Computed values

PBE+D3(BJ) predicts that a two-dimensional (2D) nanosheet of Mo3SnTe8 (remark: doubtful) has a workfunction of 4.53 eV.
DFT (PBE) predicts that InN ((0001) biaxial strain, ε = +1.5%) has a V/N of 16.3 Å³ per atom. When unstrained InN (P63mc) is measured, the volume is 15.39 Å³/atom (diffraction).
SevenNet-0 (machine-learned potential) predicts that La4CuGaO8 [C2/m] has a min. optical phonon freq. at Γ (imag. as negative) of -89.11 1/cm.
PET-OMat-S+D3(BJ) (machine-learned potential) predicts that S [P3121] has a V/N of 23.0 Å³ per atom. Experiment gives S (Fddd) a volume of 25.78 Å³/atom (diffraction).
DFT (LDA) predicts that InAl2As3 [Cmc21] has a theoretical min. direct gap of 0.836 eV.
DFT (PBE) gives SnGe6SeTe6 [Cm] a lattice parameter along the a axis of 7.694 Å, a b lattice parameter of 4.235 Å, a lattice parameter c of 24.49 Å, a ρ of 5.876 g/cc, a nearest-neighbor distance averaged over all atoms of 2.821 Å and a conventional unit cell angle β of 97.81 deg.
DFT (r2SCAN) gives Ca2V2Ta2O9 [P-3c1] a largest local magnetic moment (spin contribution) of 2.580 Bohr magnetons.
PET-MAD-S 1.6 (machine-learned potential) gives CuAu-ordered InGaSb2 [P-4m2] a B0 of 44 GPa.